NbP in I41md / PET-OMat-S (machine-learned potential) (remark: without LO-TO splitting) / top zone-centre optical mode 366 cm^-1; vs experiment: highest zone-centre phonon 389.2 cm⁻¹ (non-centrosymmetric body-centred tetragonal (NbAs type), single crystal, 300 K, polarized micro-Raman)
RbMg₂AsSe in I4̄m2, -1.5% biaxial strain in the (001) plane, other dimensions held / PET-OMAD-S+D3(BJ) (machine-learned potential) (remark: without LO-TO splitting) / top zone-centre optical mode 340 cm^-1
Cu₂ScGaO₄ in P3̄m1 / LDA (remark: without LO-TO splitting) / top zone-centre optical mode 766 cm^-1
Ga₃YN₄ in P3m1 / SevenNet-0+D3(BJ) (machine-learned potential) (remark: without LO-TO splitting) / top zone-centre optical mode 664 cm^-1
YAP (yttrium orthoaluminate) / r2SCAN (remark: without LO-TO splitting) / top zone-centre optical mode 737 cm^-1
zincite (zinc(II) oxide), -1.2% uniaxial strain along [0001] / LDA (remark: without LO-TO splitting) / top zone-centre optical mode 573 cm^-1; vs experiment: unstrained ZnO (P63mc): highest zone-centre phonon 551.7 cm⁻¹ (single crystal, 10 K, inelastic neutron scattering)
GaBNP in P3m1, at 5 GPa / MACE-MPA-0 (machine-learned potential) (remark: without LO-TO splitting) / top zone-centre optical mode 603 cm^-1
InGaAl2P4 in P3m1 / LDA (remark: without LO-TO splitting) / top zone-centre optical mode 450 cm^-1
AgMo₃ in P4/mmm / PET-MAD-S 1.6 (machine-learned potential) (remark: doubtful: it relaxed to a cell whose proportions differ from the given one's by over 8%; without LO-TO splitting) / top zone-centre optical mode 214 cm^-1
In5P2As2Sb in R3m / GFN1-xTB (tight binding) (remark: without LO-TO splitting) / top zone-centre optical mode 336 cm^-1
Pb₂Zn₂S₃Se in P3m1 / PBEsol (remark: without LO-TO splitting) / top zone-centre optical mode 307 cm^-1
LiBaP in P-62m, +0.8% biaxial strain in the (0001) plane / PBEsol (remark: without LO-TO splitting) / top zone-centre optical mode 286 cm^-1
Mg10GeBi in C2 / SevenNet-0 (machine-learned potential) (remark: without LO-TO splitting) / top zone-centre optical mode 223 cm^-1
Mg2SeTe in R3m / r2SCAN (remark: without LO-TO splitting) / top zone-centre optical mode 300 cm^-1
germanium monoselenide, ultrathin sheet, +4.8% uniaxial strain along a shortest lattice vector / optB86b-vdW (remark: without LO-TO splitting) / top zone-centre optical mode 235 cm^-1
PbSnSSe in Pmm2, +4.5% shear strain between [010] and [100] / r2SCAN (remark: without LO-TO splitting) / top zone-centre optical mode 177 cm^-1
CdBr2, sheet / PET-MAD-S 1.6 (machine-learned potential) (remark: without LO-TO splitting) / top zone-centre optical mode 171 cm^-1
Cs₃Cl₂Br in Immm / PBEsol (remark: without LO-TO splitting) / top zone-centre optical mode 114 cm^-1
LuAlO3 in P63/mmc / PBEsol (remark: without LO-TO splitting) / top zone-centre optical mode 826 cm^-1
AgLiCl2 in R-3m, -1% uniaxial strain along [0001] / PBE+D3 (remark: without LO-TO splitting) / top zone-centre optical mode 315 cm^-1
MgNiF₄ in Cmmm / PBE+U (remark: without LO-TO splitting) / top zone-centre optical mode 498 cm^-1
PtNiCu2 in C2/m / EAM (force field) (remark: without LO-TO splitting) / top zone-centre optical mode 285 cm^-1
hcp ruthenium metal in P6₃/mmc, +0.75% biaxial strain in the (0001) plane / PET-MAD-S 1.6 (machine-learned potential) (remark: without LO-TO splitting) / top zone-centre optical mode 230 cm^-1
sphalerite-type cadmium telluride / PBE+D3 (remark: without LO-TO splitting) / top zone-centre optical mode 145 cm^-1; vs experiment: highest zone-centre phonon 141 cm⁻¹ (Raman scattering)